Simulation summary

- monoclinic HgC4N2H4Br2 in C2/m, No. 12: TASK calculated max. energy gap near EF 2.946 eV, calculated E_gap (HOMO-LUMO) 2.946 eV
- tetragonal CdLiPSe4(100) in I-4, No. 82, t_film = 15.4 Å: r²SCAN E_vac − E_CBM 3.90 eV
- tetragonal WNaKO2F4 in P4/nmm, No. 129: r²SCAN+D3(BJ) calculated max. energy gap near EF 2.709 eV, calculated E_gap (HOMO-LUMO) 2.709 eV
- tetragonal Mo2CaSrO8 in I-4m2, No. 119, W_Mo center (site 1 of 2), substituted fraction x = 1/8: HSE cell length a 7.547 Å, c 6.732 Å, average distance from the dopant site to its 4 nearest neighbors 1.773 Å, change in average atomic volume 0.120 %
- paolovite (SnPd2): mBEEF (remark: doubtful: it includes the strain energy of another functional's geometry) ΔHf -0.62 eV atom⁻¹
- Ru2IrRhCo5Pt in Cm: MACE-MPA-0 (machine-learned potential) cell volume per atom 13.0 Å³ per atom
- orthorhombic ZnTi2O in Cmcm, No. 63: r²SCAN N(E) within ~0.2 eV of EF 0.677 states/eV per atom
- tetragonal Zn5Ag2Ni(100) in I4/mmm, No. 139, t_film = 6.0 Å: r²SCAN (remark: doubtful) N(E) within ~0.2 eV of EF 0.378 states/eV per atom
- orthorhombic BiMnO4 in Cmmm, No. 65: r²SCAN cell length a 6.616 Å, lattice constant b 6.645 Å, c 3.265 Å, theoretical density 7.587 g/cm^3, mean distance to the closest neighbouring atom 1.975 Å, shortest interatomic contact 1.893 Å
- orthorhombic Ti2OF5 in Imm2, No. 44: r²SCAN N(E) within ~0.4 eV of EF 0.380 states/eV per atom, spin polarization near EF 89.27 %, largest local spin magnetic moment μ_spin 0.394 μ_B
- monoclinic Pt19Ir2Rh15 in Cm, No. 8, middle pair: r²SCAN N(E) within ~0.4 eV of EF 1.484 states/eV per atom, defect–defect interaction energy (negative if attractive) 0.005 eV
- orthorhombic Ir4FeRu in Pmmm, No. 47, Ru_Ir^{×} center (next to 4 Fe, 7 Ir and 1 Ru), 36 atoms per supercell: GGA-PBEsol N(E) within ~0.4 eV of EF 1.013 states/eV per atom, spin polarization near EF -1.13 %, net spin magnetic moment per cell 10.85 μ_B, largest local spin magnetic moment μ_spin 2.136 μ_B
- hexagonal Zr2Hf3Ge3 in P63/mcm, No. 193, In_Ge center, substituted fraction x = 1/12: rev-vdW-DF2 (remark: doubtful: it includes the strain energy of another functional's geometry) ΔE_sub 1.64 eV
- trigonal PdRhIr(10-10) in P-3m1, No. 164, t_film = 9.4 Å: r²SCAN γ_surf 2.40 J/m^2
- monoclinic Zn3Hg2S3Te2 in Cm, No. 8: Stillinger-Weber (force field) cell volume per atom 25.1 Å³ per atom
- orthorhombic Sn4Pt3La2Mg in C222, No. 21, Zn_Sn center (site 3 of 3), substituted fraction x = 1/12: r²SCAN N(E) within ~0.4 eV of EF 0.432 states/eV per atom
- monoclinic Ga2In2AgLi2NaS8 in C2, No. 5: GGA-PBEsol cell volume per atom 22.6 Å³ per atom
- monoclinic Ca5Sr2Ba5 in C2/m, No. 12, v_Sr^{×} center, 36-atom cell, chemical potentials of the pure elements: GGA-PBEsol formation enthalpy 1.01 eV
- orthorhombic AlIn5As3Sb3(010) in Amm2, No. 38, t_film = 8.6 Å: LDA N(E) within ~0.2 eV of EF 0.445 states/eV per atom
- orthorhombic SnSr2O4 in Cmce, No. 64, Ag_Sr center, substituted fraction x = 1/8: GGA-PBEsol calculated max. energy gap near EF 1.794 eV, calculated E_gap (HOMO-LUMO) 0.361 eV; vs observed: undoped SnSr2O4 (Cmce): optical gap = 4.6 eV (roughly, at an unstated temperature, by optical absorption)
- hexagonal Ni2YGe(10-10) in P63/mmc, No. 194, t_film = 10.5 Å: HSE N(E) within ~0.2 eV of EF 0.458 states/eV per atom
- monoclinic ordered Sr0.75Ca0.25Ag2 in C2, No. 5: PET-OMAD-S (machine-learned potential) compression modulus 49 GPa
- Zn3Ag3Mg, film with its surfaces parallel to the (0001) planes, ≈9-Å-thick layer with the outermost Ag substituted by Hg, indices in the ordered crystal's lattice basis: vdW-DF N(E) within ~0.2 eV of EF 0.292 states/eV per atom
- LaTa2Ru3 in P4/mmm, (110) surface, 6.6 Å film: HSEsol+SOC N(E) within ~0.2 eV of EF 0.797 states/eV per atom
- PdNiIn2 in Fm-3m, neutral Ni vacancy, 32-atom cell, from the pure elements: N12 (remark: doubtful: it includes the strain energy of another functional's geometry) formation enthalpy 0.47 eV
- CuSO4 in P21/m, sheet, 1 layer: r²SCAN+D3(BJ) (remark: not the ground state) mean distance to the closest neighbouring atom 1.565 Å, distance between the outermost atomic planes 2.982 Å, cell length a 4.721 Å, lattice constant b 6.712 Å
- L12 Co3Ta in Pm-3m, No. 221, Pt_Ta center, substituted fraction x = 1/8: r²SCAN+rVV10 ΔE_sub 0.72 eV
- tetragonal Cu2NiMn(100) in I4/mmm, No. 139, t_film = 3.5 Å: r²SCAN (remark: doubtful: it includes the strain energy of another functional's geometry) γ_surf 1.82 J/m^2
- monoclinic Sc5S7 in C2/m, No. 12, v_S^{×} center (site 4 of 4), 36 atoms per supercell: r²SCAN+D3(BJ) N(E) within ~0.4 eV of EF 0.302 states/eV per atom
- VO2(R), (110) face, t_film = 6.4 Å: r²SCAN net magnetization 0.33 Bohr magnetons per atom
- Cu3PSe4 in Pmn21, no. 31, substitutional boron on the copper site (site 2 of 2), 8.33% B doping: AM05 calculated max. energy gap near EF 0.269 eV, calculated E_gap (HOMO-LUMO) 0.000 eV; vs observed: undoped Cu3PSe4 (Pmn21): band gap = 1.35 eV (optical band gap)
- monoclinic SnPd3Mg2 in C2/m, No. 12: r²SCAN N(E) within ~0.4 eV of EF 0.342 states/eV per atom, Voigt–Reuss–Hill shear modulus 40.03 GPa, VRH-averaged elastic modulus E 108.0 GPa, VRH Poisson's ratio 0.348, longitudinal sound speed in the polycrystalline material 4.575 km/s, transverse elastic wave velocity in the polycrystal 2.207 km/s